| formula | symmetry | case | expt. | theory | remark | result |
|---|---|---|---|---|---|---|
| indium(III) telluride | No. 166 | point defect Bi_Te (6-fold site), site fraction 1/21 | - | PBE+D3(BJ) | doubtful | lattice constant c 28.00 Å |
| zinc-blende AlAs | F-43m | - | volume 22.67 Å³/atom (diffraction) | DFT (PBEsol) | - | volume 22.9 Å³/atom |